Calculated properties

According to hybrid DFT (HSE06), sodium hydrosulfide (NaHS) (P2_1/m) has a calculated E_gap of 4.41 eV. At the DD-r2SCANH level, Cs2Ag3H5 (C2/m) (lattice parameters set to Cs2Na3H5 values) shows a calculated E_gap of 2.31 eV. According to HISS, ZrAgSn (I4mm) has a calculated E_gap of 0.00 eV. At the DFT (PBEsol) level, PtPdAgZn (Pmmm) shows a calculated E_gap of 0.00 eV. At the SCAN+rVV10 level, AlGa3P2Sb2 (C2) shows a calculated E_gap of 1.08 eV. At the N12-SX level, In3Al2N2P3 (R3m) (under uniaxial strain of +2.4% in the [1-100] direction, other dimensions fixed) shows a calculated E_gap of 0.00 eV. According to hybrid DFT (HSE06), Er3InC (Pm-3m) (lattice parameters set to Er3InO values) has a calculated E_gap of 0.00 eV. According to rev-vdW-DF2, 1T-hafnium diselenide (P-3m1) (under uniaxial strain of +2% in the [0001] direction, other dimensions fixed) (remark: doubtful: two programs disagree under rev-vdW-DF2) has a calculated E_gap of 0.45 eV. Measurements on unstrained HfSe2 (P-3m1) find a band gap of 1.24 eV (300 K, transmittance and thermoreflectance). According to DD-r2SCANH, Cs3KAuI2Cl (Pm) has a calculated E_gap of 5.29 eV. At the B3LYP level, CsCdCl2Br (P4/mmm) shows a calculated E_gap of 2.68 eV. According to r2SCAN+D3(BJ)-ATM, La2InSbTe6 (Cm) has a calculated E_gap of 0.71 eV. According to HISS, zircon-type ScVO4 (I41/amd) (at 8 GPa) has a calculated E_gap of 5.12 eV. When ScVO4 (I41/amd) at ambient pressure is measured, the optical gap is 3.49 eV (77 K, lowest band of the luminescence excitation spectrum). At the DFT (r2SCAN) level, Ti4AgAl5 (P4/mmm) (lattice parameters set to Ni4AgAl5 values) shows a calculated E_gap of 0.00 eV. At the SCAN level, Cu4TiSe4 (I-42m) shows a calculated E_gap of 1.43 eV. Experimentally, Cu4TiSe4 (cubic, sulvanite-related 2x2x2 superstructure, F-43c) has a band gap of 1.15 eV (film, spectroscopic ellipsometry). According to DFT (LDA), Cu2PSe4 (I-42m) has a calculated E_gap of 0.00 eV. According to DFT (PBEsol), Cd3ZnSe3Te (Cm) (-1.5% uniaxial strain along [100]) has a calculated E_gap of 0.43 eV. At the HISS level, YCu5Te (P4/mmm) (lattice parameters set to YPd5Te values) shows a calculated E_gap of 0.00 eV. At the AK13 level, Al4GaP4As (Imm2) shows a calculated E_gap of 2.76 eV. According to hybrid DFT (HSE06), BaBe2P2 (I4/mmm) has a calculated E_gap of 0.87 eV. According to DD-RSH-CAM, CdZn7S6Se2 (P3m1) has a calculated E_gap of 3.13 eV. According to hybrid DFT (HSE06), Ca2Co2BSi (Immm) ((100) plane strained biaxially by -2%) has a calculated E_gap of 0.00 eV. At the LAK level, Lu3SnC (Pm-3m) shows a calculated E_gap of 0.00 eV. At the DD-r2SCANH+SOC level, Sr2ScNbO6 (Fm-3m) (on the lattice of Sr2AlNbO6) shows a calculated E_gap of 5.37 eV. According to hybrid DFT (HSE06), zirconium diselenide (ZrSe2) (Pnma) has a calculated E_gap of 0.57 eV. In the lab, ZrSe2 (phase not stated) shows a band gap of 1.2 eV (single crystal, 298 K, indirect, E perpendicular to c, optical transmission). At the HISS level, IrAgCuAl (F-43m) (lattice parameters set to IrPdCuAl values) shows a calculated E_gap of 0.00 eV. According to GLLB-SC, ordered Ga0.5Al0.5N (Cm) has a calculated E_gap of 4.64 eV. At the hybrid DFT (HSE06) level, BaLaAgO4 (I4mm) shows a calculated E_gap of 0.00 eV. At the DFT (PBEsol) level, CuMg2GaS4 (I-4) shows a calculated E_gap of 1.64 eV. According to r2SCAN+SOC, Sr2IrCuC (P4/mmm) has a calculated E_gap of 0.00 eV. According to TASK, Cs2SrCdCl6 (Fm-3m) has a calculated E_gap of 6.19 eV. At the HISS level, Cu2HgSiSe4 (I-42m) shows a calculated E_gap of 1.51 eV. At the hybrid DFT (HSE06) level, Ag2CuSiTe4 (I-42m) (+1% uniaxial strain along [001]) shows a calculated E_gap of 0.00 eV.